Calculations on B2 AlCo (+1.5% axial strain in the [111] direction) with PBE yield a volume per atom of 11.8 Å³/atom.
Calculations on AlB3Nb2V2 in No. 194 with PBE yield a volume per atom of 12.7 Å³/atom.
With WC, we obtain for CaH2 in No. 136 (remark: doubtful: it includes the strain energy of another functional's geometry) an E − E(Pnma) of 157.1 meV per atom.
With HSE06@PBE, we obtain for ordered Rb0.5K0.5ZnF3 in No. 123 a theoretical band gap of 6.32 eV.
With LDA, we obtain for O2SZn3 in No. 44 (under 6 GPa) an electron effective mass of 0.16 m_e.
Calculations on Si4Ta3Ti in No. 221 with rSCAN yield a density of states within about 0.2 eV of the Fermi energy of 0.545 states/eV per atom.
With PET-MAD-S 1.6 (machine-learned potential), we obtain for AlAs2GaIn4Sb4 in No. 8 ((010)-plane biaxial strain: +0.5%) a volume per atom of 30.8 Å³/atom.
Calculations on Cs2AuBiI6 in P4/mmm with revTPSS (remark: doubtful) yield a density of states within about 0.2 eV of the Fermi energy of 0.165 states/eV per atom.
With LDA, we obtain for ordered W0.5Mo0.5SSe in No. 187 ((0001)-plane biaxial strain: +0.5%) a theoretical band gap of 0.48 eV. In the lab, W0.5Mo0.5SSe (alloy, P63/mmc) shows an optical gap of 1.74 eV (nanostructure, UV-Vis absorbance).
Calculations on CoCuLi4O4 in No. 10 ((001)-plane biaxial strain: +1%) with RPBE yield a maximum local spin moment of 1.076 μ_B.
With rSCAN, we obtain for In5GaN6 in R3 a direction-averaged hole mass mh (harmonic mean) of 0.140 m_e.
Calculations on BiS3Sb in No. 8 with r²SCAN+D3(BJ) yield a theoretical band gap of 0.87 eV.
With MS2, we obtain for ordered W0.5Mo0.5Co3 in No. 187 a theoretical band gap of 0.00 eV.
With PBE, we obtain for alpha-Si2W ((001)-plane biaxial strain: -1.2%) a density of states within about 0.2 eV of the Fermi energy of 0.097 states/eV per atom, an energy relative to the unstrained structure of 6.395 meV per atom and an average of the two in-plane principal stresses (tension taken as positive) of -6.399 GPa.
Calculations on SnGeO4 in P21/c (+0.8% biaxial strain in the (001) plane) with PET-MAD-S 1.6 (machine-learned potential) yield a volume per atom of 9.9 Å³/atom.
Calculations on Fe2V in No. 164 with RPBE (remark: doubtful: it includes the strain energy of another functional's geometry) yield an E_form of 0.24 eV atom⁻¹.
Calculations on AgPd2 in No. 63 (under 8 GPa) with PBEsol yield a unit cell dimension a of 3.913 Å, a c of 3.824 Å, a ρ_calc of 12.20 g cm⁻³, an average nearest-neighbour interatomic distance of 2.719 Å and an average distance from the Ag site to its 12 nearest neighbors of 2.742 Å.
Calculations on ordered CaHf0.5Zr0.5O3 in No. 123 with HSE06@PBE yield a theoretical band gap of 5.36 eV.
Calculations on Al2NP in No. 156 with PBEsol yield an E_form of -0.71 eV atom⁻¹.
Calculations on NbO4V in No. 65 ((001)-plane biaxial strain: +1.5%) with MACE-MPA-0 (machine-learned potential) (remark: not the ground state) yield an energy relative to the unstrained structure of 4.008 meV per atom and an average of the two in-plane principal stresses (tension taken as positive) of 3.650 GPa.
Calculations on MgSnSi2O7 in C2 (+2.25% shear strain between [001] and [010]) with PBE yield an energy relative to the unstrained structure of 1.796 meV per atom and a τ_shear of 2.197 GPa.
With PBEsol, we obtain for BaS3Zr in No. 62 (keeping the BaZrSe3 lattice) a theoretical band gap of 0.77 eV. In experiments on unstrained BaS3Zr (distorted perovskite, Pnma), the band gap is 1.7 eV (powder, photoluminescence and diffuse reflectance).
Calculations on V3O4 in Fd-3m (-2.4% biaxial strain in the (001) plane) with MACE-MPA-0 (machine-learned potential) yield an energy relative to the unstrained structure of 6.603 meV per atom and an average of the two in-plane principal stresses (tension taken as positive) of -3.832 GPa.
With HSE06, we obtain for Au2P3 in No. 12 (+4.5% strain along the [001] axis, no transverse cell relaxation) a theoretical minimum direct energy gap of 0.731 eV.